Calculated properties

Cu2Ga2Se3S (C2, #5) / r²SCAN / largest eigenvalue of κ_lat (r2SCAN, phonon BTE, T = 300 K): 7.46 W/(m·K)
ZnBeTe2 (R3m, #160) / r²SCAN / G-modulus: 32 GPa / Young's modulus: 79 GPa
SrCa3Al6O12 (R3m, #160) / r²SCAN / crystal density: 2.50 g/cm³ / ΔE vs. competing phases: 56 meV atom⁻¹ / cohesive energy of the solid: 6.06 eV per atom
SrNi12B6 (R-3m, #166) / r²SCAN / E_f: -0.35 eV per atom
La5Bi2Th3SbO8Te (P4mm) / HSE / magnetic moment: 0.00 μB/atom
YTaPt2Sn2 (I-42d, #122) / r²SCAN / E_f: -0.92 eV per atom
Li16Cu5Al11 (F-43m) / r²SCAN / spectral bandwidth of optical hyperbolicity: 0.00 eV / C* (CIE L*C*h): 24 / CIE L*: 67 / color coordinate a*: 11 / colour coordinate b*: -21 / minimum plasma energy over polarizations: 4.62 eV
ScNbSe2 (P63/mmc, #194) / r²SCAN / volume per atom: 18.8 Å3/atom
LaCrTeO6 (P-31c) / r2SCAN+U / largest local moment: 2.43 μB / net magnetization: 0.00 T / min(E_non-FM) − EFM: -5 meV per magnetic atom
Os3GaAlSi3 (P-1, #2), temperature: 300 / Boltzmann equation in PET-MAD, on a structure that the potential relaxed and DFT didn't / isotropic average of the lattice thermal conductivity κl at room temperature from MLP-based BTE calculations: 8.81 W/(m·K) / MLIP-BTE lattice thermal conductivity κL in the best-conducting direction at room temperature: 9.47 W/(m·K) / lowest directional lattice thermal conductivity at room temperature from the Boltzmann transport equation with a machine-learning interatomic potential: 8.08 W/(m·K) / ratio of maximum to minimum directional lattice thermal conductivity at room temperature from the Boltzmann transport equation with a machine learning interatomic potential: 1.17 / Tr(κL)/3 of the isotope-pure crystal at room temperature from the phonon Boltzmann equation with an ML interatomic potential: 8.88 W/(m·K) / mean relative phonon linewidth at room temperature (BTE, machine-learning potential): 1.07 %
CsTi6Ge6Te6 (Fmmm, #69) / r²SCAN / compression modulus: 33 GPa
CsBaAsSe4 (Pnma, #62), (010) slab / r2SCAN+rVV10 / surface energy per unit area: 0.31 J m-2
HfTaCAs (P-6m2) / GGA-PBEsol / E_f: -0.88 eV per atom
K2AgGaAs2 (Ibam, #72), temperature: 300 / Boltzmann equation in r2SCAN+rVV10 / average lattice thermal conductivity at room temperature (r2SCAN+rVV10): 0.84 W/(m·K) / lowest directional κL at room temperature (r2SCAN, phonon BTE): 0.73 W/(m·K) / ratio of maximum to minimum directional lattice thermal conductivity at room temperature from the Boltzmann transport equation with the r2SCAN functional: 1.45 / r2SCAN BTE mode-averaged phonon linewidth normalized by frequency at room temperature: 6.80 % / proportion of κL due to wave-like phonon tunnelling at room temperature (Boltzmann equation, r2SCAN): 20.00 %
eskolaite (Cr2O3) / r²SCAN / compression modulus: 234 GPa; vs measured: bulk modulus 238 GPa (corundum type, Birch-Murnaghan fit, K' fixed at 4)
LaGdCuTiO6 (P1) / r2SCAN+U, with HSE06's ε∞ / highest phonon frequency at Γ with the non-analytical term correction: 744 1/cm / refractive index for light polarised along the slowest principal axis: 2.26
MnSnN2 (Pna21, #33), gap: HSE06, wavelength: 193, period: 100, width: 30, height: 150 / r2SCAN with the gap of HSE06, with independent particles / refractive index n of the film at 193 nm: 2.50 / thin-film extinction coefficient (k) at λ = 193 nm: 1.05
Bi2MoO6 (Pca21, #29) / r2SCAN+U / crystal density: 8.07 g/cm³ / ΔE vs. competing phases: -20 meV atom⁻¹; vs measured: density 8.26 g/cm³ (γ, koechlinite, pycnometry)
OF2 (Aea2, #41), element: F / BSE on r2SCAN / Bethe-Salpeter exciton binding energy Eb of the first F 1s absorption peak: 10.1 eV / F K-edge XLD: 4.17 Mb
Y6Al2N (Fm-3m, #225) / isotropic Eliashberg theory in PBEsol / isotropic Eliashberg Tc: 0.3 K
1T''-VTe2, (001) slab / r2SCAN+D4 / work function φ: 5.14 eV; vs measured: VTe2 (P-3m1): work function 4.7 eV (film, 1 layer, (001) face, 300 K, synchrotron photoemission)
K2LiAsO4 (Pbca), temperature: 300 / Boltzmann equation in PET-MAD, on a structure that the potential relaxed and DFT didn't / off-diagonal fraction κOD/κL at room temperature (phonon Boltzmann transport, MLFF): 61.00 % / fraction of the scattering of heat-carrying phonons arising from four-phonon (4ph) processes at room temperature in a Boltzmann transport calculation with a machine learning interatomic potential (MLIP): 16.0 % / phonon MFP at 50% of cumulative κL at room temperature from the Boltzmann transport equation with an MLIP: 4.0 nm / lattice thermal conductivity along the a axis at room temperature from the Boltzmann transport equation with a machine learning interatomic potential: 0.68 W/(m·K) / lattice contribution to the thermal conductivity along b at room temperature (Boltzmann transport, ML interatomic potential): 0.69 W/(m·K) / MLIP-based BTE lattice thermal conductivity along c at room temperature: 0.65 W/(m·K)
Be2GaVO6 (P-1, #2) / r²SCAN / E_f: -2.48 eV per atom
Cu2Au (Cmmm, #65) / r²SCAN / square root of the Fermi-surface average of v_F²: 10.69 10⁵ m/s / plasma frequency for light polarized along a: 7.61 eV / plasma frequency along the b axis: 8.19 eV / c-axis plasma frequency: 7.54 eV